GaSb, film, in (101̄0) orientation,, approx. thickness 11 Å, As instead of the outermost Sb; PBEsol+D3(BJ); theoretical energy band gap: 0.64 eV
(111) bcc Fe surface (space group No. 229), 10.5 Å thick film; PET-OMat-S (machine-learned potential); surface energy: 2.77 J/m2; vs lab value: Fe (Im-3m): mean surface energy 2.475 J/m² (extrapolated to 0 K, from the liquid's surface tension)
TaNbO₅ (space group No. 26); SevenNet-0 (machine-learned potential); formation energy from the elements: -2.67 eV atom⁻¹
Ru2GeSi (space group P21); DFT (PBE); compression modulus: 189 GPa
HfSnGe4Si2O16 (space group C2/m); DFT (PBE) (remark: doubtful: it includes the strain energy of another functional's geometry); energy relative to the composition-weighted average of SnGe₂SiO₈ and HfGe₂SiO₈ in their P2/m forms: 3.698 meV atom⁻¹
MgCd₃Hg₂Zn₂Te₈ (space group No. 5); PET-OMat-S+D3(BJ) (machine-learned potential); Voigt–Reuss–Hill shear modulus: 14.32 GPa; Young's modulus E in the Hill approximation: 38.47 GPa; highest Γ-point phonon frequency of the simulation cell: 263.7 cm⁻¹; energy relative to the composition-weighted average of Cd₂HgZnTe₄ and Mg₂HgZnTe₄ in their I4̄ forms: -0.153 meV atom⁻¹; νH: 0.343; polycrystalline longitudinal sound velocity: 3.146 km/s
RuCo2 (space group P-3m1), (0001) surface, 18.3 Å film; DFT (PBE) (remark: not the ground state); total magnetic moment per atom: 0.97 μB per atom
Cd₄Zn₄Se₃Te₅ (space group No. 6), Ga incorporated on the Cd sublattice (site 4 of 4), x_Ga = 25%; DFT (r2SCAN); lattice parameter a: 7.638 angstrom; unit cell dimension b: 4.321 angstrom; unit-cell edge length c: 14.42 angstrom; ⟨dNN⟩ (dopant site, 4-fold coordination): 2.766 angstrom; per-atom volume change ΔV/V0: -0.406 %